Calculated properties

Crystal	Space group	Case	Functional	Rigidity modulus [GPa]	Young's modulus [GPa]	experiment
CsSc3HfGeN3	Cmcm	-	r2SCAN meta-GGA	34	80	-
ytterbium trialuminide	P6_3/mmc	-	r2SCAN meta-GGA	45	110	YbAl3 (Pm-3m): shear modulus = 73.6 GPa (polycrystal, 295 K, resonant ultrasound spectroscopy), Young's modulus = 174 GPa (polycrystal, 295 K, resonant ultrasound spectroscopy)
InScI6	P-31m	-	r2SCAN meta-GGA	3	9	-
AlSiCN	Pca2_1	-	r2SCAN meta-GGA	163	391	-
Lu2NaSe3	P6_3/mmc	-	r2SCAN meta-GGA	27	70	-
Mo2TaC3	P6_3/mmc	-	r2SCAN meta-GGA	221	547	-
NbMo6S8	P1	-	r2SCAN meta-GGA	41	101	-
Ca2UN3	C2/m	-	r2SCAN meta-GGA	77	194	-
Pd2TiIn	Fm-3m	-	r2SCAN meta-GGA	29.7	83.8	-
NiCoWTaB2	Pmn2_1	-	r2SCAN meta-GGA	198	492	-
VCuK2Se4	Fddd	-	r²SCAN+rVV10	9	23	-
cryolite-type CuNa3F6	-	-	r²SCAN+U	28	72	-
Ni5Ga2Al	Cmmm	-	r2SCAN meta-GGA	79	209	-
Zn2AsBr	I-42d	-	r²SCAN+rVV10	17	45	-
SnCdNi6N2	Fm-3m	-	r2SCAN meta-GGA	69	186	-
Cu4MnSc	F-43m	-	DFT-LDA	57	151	-
Cr2GeO5	C2/c	-	r2SCAN meta-GGA	114	289	-
ThBePO4N	P2_1/c	-	r2SCAN meta-GGA	86	220	-
GaZn2Ir4Si	R-3m	-	r2SCAN meta-GGA	104	274	-
Zr8Ga3Ge11BiTe	Amm2	-	r2SCAN meta-GGA	75	182	-
GaZn3S4Cl	P-4	-	r²SCAN+rVV10	23	59	-
ferripyrophyllite (FeSi2O6H)	P-1	-	r²SCAN+U+rVV10	33	83	-
Zn4MgCu4Li6Si5S20	I-4	-	r2SCAN meta-GGA	28	74	-
Sc3B2C3	Cmmm	-	r2SCAN meta-GGA	93	229	-
Pt2Mg2SbTe	P-4m2	-	r2SCAN meta-GGA	39	104	-
Ba4CeMn3P8O32	C2/m	-	r²SCAN+U	39	97	-
Al2SbP	I-42d	-	r2SCAN meta-GGA	41	103	-
NiAl	P213	no spin	r2SCAN meta-GGA	91.8	233	NiAl (B2, Pm-3m): Young's modulus = 188 GPa (polycrystal, 298 K, stoichiometric); NiAl (Pm-3m): shear modulus = 76 GPa
Cu24Ge7Se	Imm2	-	r2SCAN meta-GGA	46	124	-
MnNi	I41/amd	-	r2SCAN meta-GGA	81	205	-
Ta26CsS4	P4/mmm	-	r2SCAN meta-GGA	42	111	-
Ga2In2Ti7B8	P-6m2	-	r2SCAN meta-GGA	109	267	-